Calculated properties

[r²SCAN] La5YSb6 (C2/m, #12), neutral Sb vacancy (site 1 of 2), 36-atom simulation cell: density of states within about 0.4 eV of the Fermi level = 0.267 states/eV per atom
[GGA-PBEsol] CaRhN (P4_2/mmc, #131), Ir at the Rh position, substituted fraction x = 1/8: density of states within about 0.4 eV of the Fermi level = 0.412 states/eV per atom
[BLYP] Y2FeZnC (P4/mmm), neutral Y-on-Zn antisite, 30-atom cell: density of states within about 0.4 eV of the Fermi level = 0.637 states/eV per atom, largest spin moment on one atom = 0.001 μB
[r²SCAN+rVV10] ZrIrSn (P-62c), Mn substituting for Ir (10-fold site), 1 in 12: density of states within about 0.4 eV of the Fermi level = 0.382 states/eV per atom
[HSE] SrPt2B (P3_212, #153), P at the B position, substituted fraction x = 1/9: density of states within about 0.4 eV of the Fermi level = 0.277 states/eV per atom
[r²SCAN] TaNbCu2Al2 (Amm2), neutral Nb-on-Al antisite (next to 2 Al, 4 Cu, 3 Nb and 3 Ta), 36-atom cell (remark: doubtful: the average over energy may be far from the value at the Fermi level itself, and can even change the other way): density of states within about 0.4 eV of the Fermi level = 0.618 states/eV per atom
[optB88-vdW] L12 TaRh3 (Pm-3m): density of states within about 0.4 eV of the Fermi level = 0.636 states/eV per atom
[optPBE-vdW] V5Al2C3 (R-3m, #166): density of states within about 0.4 eV of the Fermi level = 0.527 states/eV per atom
[r²SCAN] Ag12Zn3Al (P4/mmm), neutral Al-on-Ag antisite (site 5 of 5), 32-atom cell: density of states within about 0.4 eV of the Fermi level = 0.263 states/eV per atom
[GGA-PBEsol] Ru3Rh (P-6m2, #187), Co at the Rh position (site 2 of 2), x_Co = 16.7%: density of states within about 0.4 eV of the Fermi level = 0.955 states/eV per atom, spin polarisation near the Fermi level = 0.65 %, largest spin moment on one atom = 1.065 μB
[vdW-DF2] Pd3Se8 (R-3, #148), Ni at the Pd position, substituted fraction x = 1/9: density of states within about 0.4 eV of the Fermi level = 0.574 states/eV per atom
[r²SCAN] Ag5InSn (P4/mmm, #123): density of states within about 0.4 eV of the Fermi level = 0.360 states/eV per atom
[GGA-PBEsol] MgLa2Zn3Ga4 (C222, #21), Ge at the Ga position (site 2 of 3), substituted fraction x = 1/12: density of states within about 0.4 eV of the Fermi level = 0.323 states/eV per atom
[HSE] RuIr3 (I4/mmm, #139): density of states within about 0.4 eV of the Fermi level = 0.650 states/eV per atom
[HSE] SrN (C2/m), O substituting for N (6-fold site), 1 in 16: density of states within about 0.4 eV of the Fermi level = 0.347 states/eV per atom
[GGA-PBEsol] Pd2In3 (P-3m1), Pb substituting for In (6-fold site), 3.7% Pb: density of states within about 0.4 eV of the Fermi level = 0.282 states/eV per atom
[GGA-PBEsol] ScIrGa2 (P2_1/m, #11): density of states within about 0.4 eV of the Fermi level = 0.563 states/eV per atom
[HSE] Ta4Cr2C3 (P3m1), W substituting for Ta (site 4 of 4), 1 in 16: density of states within about 0.4 eV of the Fermi level = 0.310 states/eV per atom
[OFR2] TaSi2 (P3_212, #153), Ti at the Si position, substituted fraction x = 1/18: density of states within about 0.4 eV of the Fermi level = 0.328 states/eV per atom
[HSE] AuAgIn (P3m1, #156), neutral Au vacancy (site 2 of 4), 48-atom simulation cell (remark: doubtful): density of states within about 0.4 eV of the Fermi level = 0.242 states/eV per atom
[MS2] HfTi3P2 (I4mm, #107), neutral Hf vacancy, 30-atom simulation cell: density of states within about 0.4 eV of the Fermi level = 0.686 states/eV per atom
[r²SCAN] Cu4O3 (I4_1/amd, #141): density of states within about 0.4 eV of the Fermi level = 0.170 states/eV per atom, spin polarisation near the Fermi level = -8.81 %, largest spin moment on one atom = 0.627 μB; vs lab value: ordered moment = 0.46 μB (single crystal, for Cu, single-crystal neutron diffraction)
[r²SCAN] Pt2Ni3Cu5 (P-6m2, #187), Au at the Pt position, x_Au = 16.7% (remark: doubtful: the cells may be in different spin or electronic states, so their differences needn't come from the stated change): density of states within about 0.4 eV of the Fermi level = 0.831 states/eV per atom, net spin moment of the cell = 3.242 μB
[HSE] Zr2InGa2 (P4/mbm, #127), Al at the Ga position, substituted fraction x = 1/12: density of states within about 0.4 eV of the Fermi level = 0.359 states/eV per atom